Sb on the Ge site (4-fold site) in ZnAu4Ba2Ge3 [P-4m2] (6.67% Sb-doped) was studied in HSE06, where its density of states within about 0.4 eV of the Fermi level equals 0.364 states/eV per atom. Within HLE16, vanadium on the In site in In2CdO4 [I41/amd] (substituted fraction x = 1/8) is found to have a net spin moment of the cell of 2 μB and a largest spin moment on one atom of 2.138 μB. Within r2SCAN, a neutral Al-site vacancy (site 1 of 2) in Al3InN4 [Amm2] (32-site supercell) is found to have a mean outward shift of the defect site's first shell of neighbours of 0.245 Å and a largest shift of a host atom of 0.400 Å. Within r²SCAN+rVV10+SOC, the (0001) W3Ti surface [R-3m] (d_slab = 4.6 Å) is found to have a surface energy of 3.84 J/m2. In3Co4Ru [P4/mmm] was studied in r2SCAN, where its density of states within about 0.4 eV of the Fermi level equals 0.588 states/eV per atom, its spin polarisation near the Fermi level equals -22.71 % and its largest spin moment on one atom equals 1.755 μB. C substituting for N (next to 4 Sc and 2 Y) in YSc6InN8 [C2/m] (1 in 16) was studied in r2SCAN, where its substitution energy equals 4.09 eV. Within HSEsol, a neutral S-site vacancy (site 1 of 4) in WSSe [Pm] (24-site supercell) is found to have a theoretical widest gap near the Fermi level of 0.783 eV and a theoretical gap between filled and empty levels of 0.783 eV. As measured, WSSe (P3m1) has an optical gap of 1.84 eV (film, 1 layer, photoluminescence band centre). Within r2SCAN, the (100) Al5CuNi2Ti2 surface [P4/mbm] (d_slab = 4.3 Å) is found to have a density of states within about 0.2 eV of the Fermi level of 0.863 states/eV per atom. Ta substituting for Sr in tetragonal SrHfO3 [I4/mcm] (1 in 8) was studied in mBJ, where its net spin moment of the cell equals 3 μB and its largest spin moment on one atom equals 2.033 μB. Within HSE06, GaCuSe2 [I-42m] is found to have a theoretical band gap of 2.39 eV. As measured, GaCuSe2 (chalcopyrite, I-42d) has a band gap of 1.68 eV (300 K). W on the As site in Ge2As2Te5 [P-3m1] (substituted fraction x = 1/8) was studied in r2SCAN, where its net spin moment of the cell equals 3 μB and its largest spin moment on one atom equals 2.136 μB. Sn8Cu5Au3 [P-3m1] was studied in LDA, where its density of states within about 0.4 eV of the Fermi level equals 0.348 states/eV per atom. A neutral Ca-on-Sn antisite in SnCaK2O4 [P2/m] (32-site supercell) was studied in r2SCAN, where its mean outward shift of the defect site's first shell of neighbours equals 0.223 Å and its largest shift of a host atom equals 0.277 Å. Within r²SCAN+rVV10, Cu on the Mn site in MnNa2GeO4 [Pc] (substituted fraction x = 1/4) (remark: doubtful: it includes the strain energy of another functional's geometry) is found to have a substitution energy of 3.13 eV. RhRuTe4 [P21/c] was studied in HISS, where its theoretical band gap equals 0.00 eV. A neutral As vacancy in Hg3As2Cl2 [P-1] (35-atom cell) was studied in rVV10, where its theoretical widest gap near the Fermi level equals 0.558 eV and its theoretical gap between filled and empty levels equals 0.000 eV. ZnCoY2 [P4/mmm] was studied in MACE-MPA-0 (machine-learned potential), where its bulk modulus equals 72 GPa. the (010) FeGeOS surface [P212121] (d_slab = 7.2 Å) was studied in HSE06, where its net moment equals 0.75 μB/atom. the (010) GaO surface [Immm] (d_slab = 9.9 Å) was studied in r²SCAN+rVV10, where its electron affinity equals 2.93 eV. Within rSCAN, a neutral Ru-site vacancy in IrRuNbMg [F-43m] (supercell size: 32 atoms, reference: pure elements) (remark: doubtful: it includes the strain energy of another functional's geometry) is found to have a defect formation energy of 1.68 eV. Within HISS, the (100) NbK2FrO4 surface [I-42m] (d_slab = 13.0 Å) is found to have an ionization energy of 6.92 eV. Within AM05, the (010) Hg4MgTe5 surface [R3m] (d_slab = 4.6 Å) (remark: doubtful: it includes the strain energy of another functional's geometry) is found to have a surface energy of 0.18 J/m2. A neutral Co-site vacancy in CoIrLaSi2 [I-4m2] (supercell size: 25 atoms, reference: pure elements) was studied in SevenNet-0 (machine-learned potential), where its defect formation energy equals 0.95 eV. A neutral Nb-site vacancy (site 2 of 3) in Nb5Zr2C3 [R-3m] (supercell size: 40 atoms, reference: pure elements) was studied in r²SCAN+D3(BJ)-ATM, where its defect formation energy equals 3.43 eV. Within LDA, Mg3Sc4Al [P4/mmm] is found to have a density of states within about 0.2 eV of the Fermi level of 1.025 states/eV per atom. Within PBEsol, a neutral Cr vacancy in MgCrGaS4 [Imma] (28-atom cell) is found to have a net spin moment of the cell of 6 μB and a largest spin moment on one atom of 2.630 μB. Zr on the Ta site in TaTiGe [I4/mmm] (substituted fraction x = 1/10) was studied in r²SCAN-L, where its density of states within about 0.4 eV of the Fermi level equals 0.666 states/eV per atom. Within PBEsol, a neutral Cu-site vacancy (next to 2 Cu and 10 Pd) in Cu3Pd7 [C2/m] (Pd-rich case, periodic cell with 30 atoms) is found to have a defect formation energy of 1.39 eV. A neutral Ti-site vacancy in RuV2Ti [F-43m] (supercell size: 32 atoms, reference: pure elements) was studied in PBEsol, where its defect formation energy equals 3.32 eV. Within optPBE-vdW, a two-dimensional (2D) nanosheet of TeSe2 [R-3m] (number of layers: 2) is found to have a theoretical smallest direct gap of 0.787 eV. Ti6ZrHfGe4 [Amm2] was studied in MS-PBEl, where its volume equals 17.1 Å³/atom. The neutral As self-interstitial in Al4PAs3 [Pm] (supercell size: 32 atoms, reference: pure elements) was studied in MS2 (remark: doubtful: it includes the strain energy of another functional's geometry), where its defect formation energy equals 3.05 eV.